HfP<sub>2</sub>O<sub>6</sub>ClF (P3m1, No. 156) | SevenNet-0+D3(BJ) (machine-learned potential) | formation enthalpy: -2.62 eV/atom
BaMg<sub>2</sub>AgZn (100) (I4mm, No. 107), 4.6 Å thick | r2SCAN+SOC | surface energy σ: 0.68 J/m2
InGeTe<sub>3</sub> (P2<sub>1</sub>/m, No. 11) | MACE-MPA-0 (machine-learned potential) (remark: doubtful: it relaxed to a cell whose proportions differ from the given one's by over 8%) | shear modulus (VRH average): 6.58 GPa | E<sub>VRH</sub>: 17.72 GPa | Hill-averaged Poisson ratio: 0.346 | longitudinal sound speed in the polycrystalline material: 2.221 km/s | speed of sound (shear waves, polycrystal): 1.078 km/s | Debye characteristic temperature from elastic data: 112.0 K; vs observed: InGeTe3 (R-3): longitudinal speed of sound = 2.573 km/s (polycrystal), transverse speed of sound = 1.452 km/s (polycrystal)
La<sub>5</sub>Ni<sub>2</sub>Al (Fmmm, No. 69), Cu replacing Ni, 1 of 8 replaced | HSE | DOS near E<sub>F</sub> (about ±0.4 eV): 0.828 states/eV per atom
Nb<sub>2</sub>Sn<sub>3</sub> (010) (Cmce, No. 64), 10.1 Å thick | HSE | theoretical energy band gap: 0.00 eV
ZrSnO<sub>4</sub> (100) (I-4m2, No. 119), 4.0 Å thick | r2SCAN+D3(BJ)-ATM | ionization potential (IP): 8.02 eV
IrPtNi<sub>3</sub>Al<sub>5</sub> (P4mm, No. 99) | SevenNet-0 (machine-learned potential) | formation enthalpy: -0.78 eV/atom
Ga<sub>2</sub>AlPSb<sub>2</sub> (I-4m2, No. 119), neutral Al vacancy defect, pure-element reservoirs, 30-atom supercell | vdW-DF2 (remark: doubtful: it includes the strain energy of another functional's geometry) | formation energy: 1.12 eV
Bi4SSeTe4 (Cm) | HSE06+D3(BJ) | theoretical energy band gap: 1.14 eV
Y<sub>4</sub>N<sub>2</sub>STe<sub>2</sub> (C2/m, No. 12) | DD-r2SCANH | median energy of optical transitions: 5.969 eV
ZrCoPt<sub>2</sub> (100) (I4/mmm, No. 139), 7.8 Å thick | v2-sregTM | E<sub>vac</sub> − E<sub>F</sub>: 4.42 eV
Bi3InSe6 (Cmc21) | r²SCAN (remark: doubtful) | electron effective mass m*: 0.28 m₀